formula & space group & system & experiment & method & remark & result \\
\hline
C & P6/mmm & N substitutional, on 1 of 36 sublattice sites & - & r2SCAN+rVV10 & - & lattice constant a 2.453 Å; lattice constant c 3.461 Å; mean distance from the doped site to its 3 nearest neighbours 1.409 Å; change in volume per atom -1.371 % \\
BaPbO$_{3}$ & Imma & - & a = 6.007, b = 8.476, c = 6.063 Å (diffraction, on the paper's own axes) & DFT-r2SCAN & - & lattice constant a 6.046 Å; lattice constant b 8.537 Å; lattice constant c 6.118 Å \\
LiCd2AlSe4 & I-4 & Sn substituting for Al, 1 in 5 & - & DFT-r2SCAN & - & lattice constant a 5.929 Å; lattice constant c 11.95 Å; mean distance from the doped site to its 4 nearest neighbours 2.698 Å; change in volume per atom 2.158 % \\
Fe$_{3}$O$_{4}$ & Amm2 & substitutional Pt on the Fe site (site 1 of 2), on 1 of 18 sublattice sites & - & DFT-r2SCAN & - & lattice constant a 9.929 Å; lattice constant b 2.809 Å; lattice constant c 9.791 Å; change in volume per atom 1.512 % \\
LiCu2Si & Fm-3m & - & a = 5.776 Å (diffraction) & DFT-r2SCAN & - & lattice constant a 5.702 Å; density 5.809 g/cm³; mean distance to the nearest neighbour 2.469 Å; shortest distance between two atoms 2.469 Å \\
ThSi2-type YSi$_{2}$ & - & - & a = 4.04, c = 13.42 Å (alpha-ThSi2 type) & DFT-PBEsol & - & lattice constant a 3.915 Å; lattice constant c 14.63 Å \\
La$_{8}$Ge$_{5}$As & I$\bar{4}$ & - & - & DFT-r2SCAN & - & lattice constant a 9.370 Å; lattice constant c 9.357 Å \\
rock-salt NbC & Fm$\bar{3}$m & - & a = 4.47 Å (fcc, 298 K), density = 7.6 g/cm³ (rock-salt) & DFT-PBEsol & - & lattice constant a 4.448 Å; density 7.917 g/cm³; mean distance to the nearest neighbour 2.224 Å; mean distance from Nb to its 6 nearest neighbours 2.224 Å \\
BaPd2S4 & P21/m & Bi substituting for S (next to 1 S), 1 in 16 & - & DFT-r2SCAN & - & lattice constant a 6.872 Å; lattice constant b 6.894 Å; lattice constant c 7.168 Å; mean distance from the doped site to its nearest neighbour 2.579 Å; change in volume per atom 2.278 % \\
Pd6NiCu & P4/mmm & - & - & DFT-r2SCAN & - & lattice constant a 3.839 Å; lattice constant c 7.648 Å \\
WAl$_{5}$ & P6$_{3}$22 & substitutional Si on the W site, on 1 of 8 sublattice sites & - & DFT-r2SCAN & - & lattice constant a 4.864 Å; lattice constant c 8.906 Å; mean distance from the doped site to its 12 nearest neighbours 2.818 Å; change in volume per atom 0.638 % \\
In$_{2}$Al$_{8}$As$_{5}$Sb$_{5}$ & P1 & - & - & DFT-r2SCAN & - & lattice constant a 4.249 Å; lattice constant b 7.365 Å; lattice constant c 17.52 Å \\
Al$_{5}$B$_{2}$P$_{2}$As$_{5}$ & R3m & substitutional In on the Al site (site 2 of 5), on 1 of 15 sublattice sites & - & DFT-r2SCAN & - & lattice constant a 3.813 Å; lattice constant c 66.15 Å; mean distance from the doped site to its 4 nearest neighbours 2.546 Å; change in volume per atom 1.133 % \\
Ti$_{5}$Nb$_{3}$CN$_{7}$ & Cm & - & - & DFT-r2SCAN & - & lattice constant a 6.081 Å; lattice constant b 8.649 Å; lattice constant c 6.116 Å \\
CaH$_{2}$ZnSiO$_{5}$ & Cc & - & - & DFT-r2SCAN & - & lattice constant a 5.112 Å; lattice constant b 15.86 Å; lattice constant c 5.413 Å \\
rock-salt MgSe & Fm-3m & Ni substituting for Mg, 1 in 27 & - & DFT-HSE06 & - & lattice constant a 5.455 Å; mean distance from the doped site to its 6 nearest neighbours 2.649 Å; change in volume per atom -0.617 % \\
Fe$_{2}$Ti$_{3}$O$_{8}$ & C2/m & - & - & DFT-r2SCAN & - & lattice constant a 9.296 Å; lattice constant b 5.941 Å; lattice constant c 5.082 Å; density 4.547 g/cm³; mean distance to the nearest neighbour 1.954 Å; β of the conventional cell 93.99 ° \\
NpOI & P4/nmm & substitutional Te on the I site, on 1 of 8 sublattice sites & - & rVV10 & - & lattice constant a 4.054 Å; mean distance from the doped site to its 17 nearest neighbours 3.808 Å; change in volume per atom -0.625 % \\
CdCrF$_{6}$ & R$\bar{3}$ & - & a = 5.14, c = 14.075 Å & DFT-r2SCAN & - & lattice constant a 5.120 Å; lattice constant c 14.08 Å \\
AsSBr & P2$_{1}$/m & substitutional Zn on the As site, on 1 of 8 sublattice sites & - & r2SCAN+D3(BJ) & - & lattice constant a 6.202 Å; lattice constant b 3.660 Å; lattice constant c 6.554 Å; mean distance from the doped site to its 6 nearest neighbours 2.580 Å; change in volume per atom -2.907 % \\
ZrIr5P & P4/mmm & Nb substituting for Zr, 1 in 4 & - & DFT-r2SCAN & - & lattice constant a 3.948 Å; lattice constant c 6.700 Å; mean distance from the doped site to its 12 nearest neighbours 2.759 Å; change in volume per atom -0.668 % \\
WMoS$_{2}$Te$_{2}$ & Pm & - & - & r2SCAN+rVV10 & - & lattice constant a 5.768 Å; lattice constant b 3.348 Å; lattice constant c 13.70 Å; density 7.522 g/cm³; mean distance to the nearest neighbour 2.510 Å; β of the conventional cell 90.05 ° \\
Nb$_{5}$Al & Cmmm & - & - & DFT-r2SCAN & - & lattice constant a 4.502 Å; lattice constant b 13.68 Å; lattice constant c 3.438 Å; density 7.708 g/cm³; mean distance to the nearest neighbour 2.809 Å; shortest distance between two atoms 2.783 Å \\
ordered ZnSe$_{0.5}$Te$_{0.5}$ & P3m1 & substitutional Bi on the Te site (site 4 of 4), on 1 of 12 sublattice sites & - & DFT-r2SCAN & - & lattice constant a 4.155 Å; lattice constant c 27.47 Å; mean distance from the doped site to its 4 nearest neighbours 2.639 Å; change in volume per atom 0.180 % \\
TiNb$_{2}$Ru$_{3}$ & P$\bar{3}$m1 & - & - & DFT-r2SCAN & - & lattice constant a 4.426 Å; lattice constant c 5.425 Å; density 9.689 g/cm³; mean distance to the nearest neighbour 2.681 Å; shortest distance between two atoms 2.668 Å \\
FeCo$_{5}$Ga$_{2}$ & I4/mmm & substitutional Li on the Ga site, on 1 of 8 sublattice sites & - & DFT-r2SCAN & - & lattice constant a 4.029 Å; lattice constant c 11.34 Å; mean distance from the doped site to its 8 nearest neighbours 2.517 Å; change in volume per atom -0.652 % \\
Ag$_{3}$Cu$_{2}$NiSn$_{2}$ & P$\bar{4}$m2 & substitutional Co on the Ni site, on 1 of 4 sublattice sites & - & DFT-r2SCAN & - & lattice constant a 3.936 Å; lattice constant c 8.339 Å; mean distance from the doped site to its 12 nearest neighbours 2.780 Å; change in volume per atom -0.102 % \\
CoSb$_{2}$O$_{3}$Br$_{2}$ & P$\bar{1}$ & - & a = 5.306, b = 7.812, c = 8.063 Å (single crystal, single-crystal X-ray diffraction, on the paper's own axes) & r2SCAN+rVV10 & not the ground state & lattice constant a 5.255 Å; lattice constant b 7.851 Å; lattice constant c 7.990 Å; density 5.249 g/cm³; mean distance to the nearest neighbour 2.172 Å; mean spacing of the layers 7.750 Å \\
GeSi$_{3}$C$_{3}$Sn & Amm2 & substitutional B on the C site (4-fold site), on 1 of 12 sublattice sites & - & DFT-r2SCAN & - & lattice constant a 3.318 Å; lattice constant b 6.921 Å; lattice constant c 9.855 Å; mean distance from the doped site to its 2 nearest neighbours 1.945 Å; change in volume per atom 0.944 % \\
RuIr$_{8}$ & I4/mmm & - & - & DFT-r2SCAN & - & lattice constant a 8.139 Å; lattice constant c 3.837 Å; density 21.41 g/cm³; mean distance to the nearest neighbour 2.693 Å; shortest distance between two atoms 2.683 Å \\
Y$_{2}$Mo$_{2}$O$_{7}$ pyrochlore & - & - & a = 10.2 Å (pyrochlore, polycrystal, approximate) & DFT-r2SCAN & - & lattice constant a 10.27 Å \\
Y2CoNi4Ge3 & P-4m2 & As substituting for Ge (5-fold site), 1 in 9 & - & DFT-r2SCAN & - & lattice constant a 3.994 Å; lattice constant c 9.690 Å; mean distance from the doped site to its 5 nearest neighbours 2.362 Å; change in volume per atom -0.144 % \\